We ran PBEsol on L12 MnPt3 in Pm-3m and found that its lowest optical phonon at the zone centre (negative if imaginary) is 124.8 cm⁻¹.
When Pt₃IrGe₄ in Pm is calculated with PET-OMat-S (machine-learned potential), the bulk modulus is 145 GPa.
We ran PBEsol on In₆O in R-3m and found that its formation energy is -0.13 eV per atom.
We ran PET-OMat-S (machine-learned potential) on MoMn₂ in P6₃/mmc and found that its volume is 12.3 Å³ per atom.
We ran PBEsol on Al₂In₄N₃Sb₃ in Cm (remark: doubtful) and found that its density of states within about 0.4 eV of the Fermi level is 0.252 states/eV per atom.
We ran r2SCAN on ScBN₂ in P3m1 (on the lattice of AlBN2) and found that its calculated band gap is 2.35 eV.
When LiNbO3-type FeInO₃ in R3c (+1% biaxial strain in the (11-20) plane) is calculated with r2SCAN (remark: not the ground state), the largest spin moment on one atom is 4.139 μB, the energy relative to the unstrained cell is 1.607 meV/atom and the mean in-plane stress, positive in tension is 2.489 GPa.
When Sn₃PbCo₃Mn in R3 is calculated with r2SCAN (remark: doubtful: it includes the strain energy of another functional's geometry), the formation energy is 0.32 eV per atom.
When ordered HgS₀.₅Te₀.₅ in R3m is calculated with TPSS, the calculated band gap is 0.00 eV.
When AgGaSeS in I212121 (-3% biaxial strain in the (001) plane) is calculated with LDA, the mean electron effective mass is 0.07 electron masses.
We ran PBE+D3(BJ) on AlGaIn₂S₆ in Cm (+3% biaxial strain in the (010) plane) and found that its mean electron effective mass is 0.52 electron masses.
We ran PBE on B₆P in R-3m (+2% biaxial strain in the (10-10) plane) and found that its calculated smallest direct gap is 2.484 eV.
We ran PET-OMat-S (machine-learned potential) on TiZrSiGe in Pmmm and found that its shear modulus (Hill average) is 28.93 GPa, its Young's modulus (Hill average) is 79.96 GPa, its Poisson's ratio (Hill average) is 0.382, its longitudinal speed of sound in a polycrystal is 5.113 km/s, its transverse speed of sound in a polycrystal is 2.236 km/s and its elastic Debye temperature is 291.2 K.
We ran MACE-MPA-0 (machine-learned potential) on SnHgLi in P6₃/mmc and found that its volume is 22.8 Å³ per atom.
When wurtzite ZnS (+1% uniaxial strain along [0001]) is calculated with MS2, the volume is 19.7 Å³ per atom. When unstrained ZnS (P63mc) is measured, the volume is 19.81 Å³/atom (diffraction).
We ran PET-OMat-S (machine-learned potential) on CoPtNi2Si4 in Pm (-2% biaxial strain in the (010) plane) and found that its volume is 12.8 Å³ per atom.
When layered perovskite Sr2RuO4 in I4/mmm (+0.75% shear strain between [100] and [001]) is calculated with PBE, the net magnetic moment is 0.04 μB per atom.
When Y₂Ca₂CAs₂ in P-6m2 (+3% shear strain between [0001] and [1-100]) is calculated with PET-OMat-S (machine-learned potential), the energy relative to the unstrained cell is 1.886 meV/atom and the shear stress is 0.775 GPa.
We ran SevenNet-0 (machine-learned potential) on Fe₄N in Pm-3m (+0.5% uniaxial strain along [001]) and found that its volume is 10.1 Å³ per atom. When unstrained Fe4N (P-43m) is measured, the volume is 10.89 Å³/atom (diffraction).
When Nb₂TaC₃ in Immm is calculated with r2SCAN, the density of states within about 0.2 eV of the Fermi level is 0.323 states/eV per atom.
We ran PBE on LiBiZr2O6 in P4/mmm and found that its density is 5.834 g/cm³, its mean distance to the nearest neighbour is 2.224 Å, its lattice constant a is 4.111 Å, its lattice constant c is 8.328 Å and its mean distance from the Li site to its 12 nearest neighbours is 3.044 Å.
When a freestanding sheet of SnGaSbS₄ is calculated with GLLB-SC, the mean electron effective mass is 0.64 electron masses.
When MgCo₄Ge in P-6m2 is calculated with PBE, the formation energy is 0.14 eV per atom.
We ran PBEsol on InBi in R-3m and found that its volume is 28.4 Å³ per atom. Experiment gives InBi (P4/nmm) a volume of 29.88 Å³/atom (diffraction).